Calculated properties

We ran r2SCAN meta-GGA on CoIrNbRu (Pmmm, No. 47) ((001) biaxial strain, ε = +1.6%) and found that its computed energy gap is 0.0 eV.
We ran DD-PBE0+SOC on F4O4P3Sb (P1, No. 1) (using the AsP3O4F4 cell parameters) and found that its computed energy gap is 6.1 eV.
When Cd2Zn2Se3Te (Pm) (+2.25% shear strain between [001] and [010]) is calculated with r2SCAN meta-GGA, the computed energy gap is 1.2 eV.
When CdMgTe4Zn2 (P3m1, No. 156) is calculated with HSE06 hybrid DFT, the computed energy gap is 1.8 eV.
We ran r2SCAN meta-GGA on La2MgNZn (P4/mmm, No. 123) (under 1.5 GPa pressure) and found that its computed energy gap is 0.0 eV.
We ran DFT-LDA on HgMgSe3Zn (Pmm2, No. 25) and found that its computed energy gap is 0.3 eV.
We ran HISS+SOC on Ga4Ir3Pt (P4/mmm, No. 123) and found that its computed energy gap is 0.0 eV.
When 3R-MoSe2 (R3m) (+2.4% biaxial strain in the (0001) plane) is calculated with DD-RSH-CAM, the computed energy gap is 1.0 eV. When MoSe2 (3-layer polytype, R3m) is measured, the optical gap is 1.51 eV (nanostructure, 2 layers, photoluminescence).
We ran DD-RSH-CAM on BeCu2SnSe4 (I-4) and found that its computed energy gap is 1.6 eV.
When Al3As6Ga2In (Pmm2, No. 25) is calculated with DD-PBE0, the computed energy gap is 1.4 eV.
We ran r2SCAN meta-GGA on Al2As5In3 (I-4m2, No. 119) (using the In3Al2P5 cell parameters) and found that its computed energy gap is 1.3 eV.
We ran HSE06 hybrid DFT on AuCoO2 (R-3m, No. 166) and found that its computed energy gap is 1.4 eV.
We ran HSE06 hybrid DFT on HKO2Si (Cmcm, No. 63) and found that its computed energy gap is 6.1 eV.
We ran rSCAN on wurtzite CdSe (uniaxial strain ∥ [1-100]: +2%) and found that its computed energy gap is 1.0 eV. In the lab, unstrained CdSe (hexagonal, P63mc) shows a band gap of 1.7 eV.
We ran DFT-LDA on TaMoCN (Imm2) and found that its computed energy gap is 0.0 eV.
We ran HSE06 hybrid DFT on AgRhTe4 (P2/m, No. 10) and found that its computed energy gap is 0.0 eV.